Computed values

| Crystal | Symmetry | Case | experiment | Theory | Calculated electronic band gap [eV] |
|---|---|---|---|---|---|
| AuGaI4 | I-4 | - | - | GW (G₀W₀@r²SCAN) | 3.43 |
| Ba2Br2HgOS | Cm | - | - | HSE06 hybrid DFT | 3.89 |
| chalcopyrite AgAlSe2 | - | +1% uniaxial strain along [001] | unstrained AgAlSe2 (I-42d): band gap 2.55 eV | HSE06 hybrid DFT | 2.32 |
| MgScNO | P4/mmm | - | - | DD-RSH-CAM | 2.35 |